Experimentally, LiNbO2 (P63/mmc) has a volume of 9.66 Å³/atom (diffraction).
Task: estimate the PET-OMat-S (machine-learned potential) result for lithium niobite (LiNbO2).
Answer: volume 9.9 Å³ per atom

Q: What does PET-OMat-S (machine-learned potential) give for a two-dimensional crystal of vanadium disulfide (remark: without LO-TO splitting)?
A: The highest zone-center phonon is 419 cm⁻¹.

Task: estimate the PBEsol0 result for trigonal Ga4 S2 Se1 Te1 (P3m1, No. 156) (-1.2% biaxial strain in the (0001) plane).
Answer: calculated band gap 1.65 eV

Q: What does PBE give for orthorhombic As3 Ga4 Sb1 (Amm2, No. 38)?
A: The mean distance to the nearest neighbour is 2.521 Å, the lattice constant a is 4.161 Å, the lattice constant b is 8.328 Å, the lattice constant c is 11.77 Å and the mean distance from the Ga site to its 4 nearest neighbours is 2.549 Å.

When InSe (R3m) is measured, the formation enthalpy is -118 kJ/mol (at 298 K).
Q: What does r2SCAN+D4 give for γ-indium monoselenide?
A: The formation energy is -0.67 eV per atom.

Task: estimate the LDA result for Al5Co2MnPtAu (Pm).
Answer: magnetic moment 0.12 μB per atom

Q: What does PBE+U give for orthorhombic C7 Eu3 W1 (Cmcm, No. 63)?
A: The volume is 15.4 Å³ per atom.

Task: estimate the BLYP result for rhombohedral N2 Sr1 Zr1 (R-3m, No. 166) (-0.8% biaxial strain in the (0001) plane).
Answer: lowest optical phonon at the zone centre (negative if imaginary) 38.83 cm⁻¹

Task: estimate the SevenNet-l3i5 (machine-learned potential) result for orthorhombic Co3 Fe1 (Pmm2, No. 25) (-3% biaxial strain in the (010) plane, other dimensions held).
Answer: energy relative to the unstrained cell 17.57 meV/atom and mean in-plane stress, positive in tension -9.757 GPa

Q: What does GFN1-xTB (tight binding) give for Al3PAs2 (C2221)?
A: The bulk modulus is 68 GPa.

Q: What does SevenNet-0 (machine-learned potential) give for tetragonal Ca2 O8 Te1 W1 (I-4, No. 82)?
A: The lowest optical phonon at the zone centre (negative if imaginary) is 73.38 cm⁻¹.

Q: What does r2SCAN+D3(BJ) give for orthorhombic Nb1 Re1 S8 W2 (Pmm2, No. 25) (-2.4% biaxial strain in the (010) plane, other dimensions held)?
A: The density of states within about 0.4 eV of the Fermi level is 0.357 states/eV per atom and the mean in-plane stress, positive in tension is -6.498 GPa.

Q: What does r2SCAN give for tetragonal Bi1 O8 Sc2 Ta1 (I-4, No. 82) (on the lattice of Sc2TaNbO8)?
A: The hole mass (harmonic mean over directions) is 1.818 m_e.

Q: What does PBEsol give for monoclinic Ga2 N6 Sc1 Y3 (Cm, No. 8)?
A: The volume is 14.7 Å³ per atom.

Task: estimate the PET-OMAD-S (machine-learned potential) result for monoclinic Mo3 N4 W1 (P2/m, No. 10).
Answer: bulk modulus 352 GPa

Experimentally, Mo2N (I41/amd) has a volume of 11.76 Å³/atom (diffraction).
Task: estimate the LDA result for tetragonal dimolybdenum nitride.
Answer: volume 11.6 Å³ per atom

Q: What does PET-MAD-S 1.6 (machine-learned potential) give for marcasite-type ruthenium diarsenide (Pnnm, No. 58)?
A: The shear modulus (Hill average) is 116.1 GPa, the Young's modulus (Hill average) is 275.1 GPa, the Poisson's ratio (Hill average) is 0.184, the longitudinal speed of sound in a polycrystal is 6.046 km/s, the transverse speed of sound in a polycrystal is 3.762 km/s and the elastic Debye temperature is 480.8 K.

Q: What does LDA give for tetragonal tellurium dibromide (P42/mnm, No. 136) (at 1 GPa)?
A: The hole mass (harmonic mean over directions) is 0.437 m_e.

Q: What does r2SCAN+rVV10 give for trigonal C5 Ge1 Sn6 (P3m1, No. 156) (remark: doubtful: it includes the strain energy of another functional's geometry)?
A: The formation energy is 0.71 eV per atom.

Q: What does r2SCAN give for tetragonal Al1 B1 N2 (P-4m2, No. 115) (+1% biaxial strain in the (100) plane)?
A: The energy relative to the unstrained cell is 3.301 meV/atom and the mean in-plane stress, positive in tension is 6.662 GPa.

Task: estimate the PBEsol result for cubic Cr1 Ge1 O6 Sr2 (Fm-3m, No. 225) (on the lattice of Sr2CrSnO6).
Answer: magnetic moment 0.20 μB per atom

Task: estimate the PBE result for rhombohedral Pb1 S2 Zn1 (R-3m, No. 166) (at 2 GPa).
Answer: volume 20.8 Å³ per atom

Task: estimate the LDA result for InGa2AlSb4 (Cm) (at 3 GPa).
Answer: volume 28.2 Å³ per atom

Experimentally, unstrained Cu2ZnSnS4 (I-4) has a volume of 20.02 Å³/atom (293 K, diffraction).
Q: What does MACE-MPA-0 (machine-learned potential) give for stannite CZTS (+0.5% uniaxial strain along [001])?
A: The volume is 20.4 Å³ per atom.

Q: What does PBE+D3 give for orthorhombic bromine trifluoride (Cmc21, No. 36) (+1% biaxial strain in the (001) plane, other dimensions held)?
A: The electron effective mass is 1.53 electron masses.

Task: estimate the PBE result for tetragonal C1 Ga3 Ni9 (P4/mmm, No. 123) (+1.5% biaxial strain in the (001) plane).
Answer: energy relative to the unstrained cell 2.850 meV/atom and mean in-plane stress, positive in tension 2.861 GPa

Q: What does r2SCAN give for hexagonal Ag3 In1 (P-6m2, No. 187)?
A: The bulk modulus is 84 GPa.

Q: What does r2SCAN give for rhombohedral Cd2 Se1 Te1 (R3m, No. 160)?
A: The bulk modulus is 46 GPa.

Q: What does LDA give for trigonal Al1 As2 In2 N1 (P3m1, No. 156)?
A: The density of states within about 0.2 eV of the Fermi level is 0.117 states/eV per atom.

Q: What does WC give for tetragonal Li2 Se2 Ta1 (P-4m2, No. 115)?
A: The volume is 20.2 Å³ per atom.

Q: What does HSE06@PBE give for a sheet of ZrSnN2Cl2 (+2% biaxial strain in its plane)?
A: The calculated band gap is 2.60 eV.

Task: estimate the PBEsol result for orthorhombic Ge1 Si1 (Pmma, No. 51) (-1.6% uniaxial strain along [001]).
Answer: calculated smallest direct gap 0.438 eV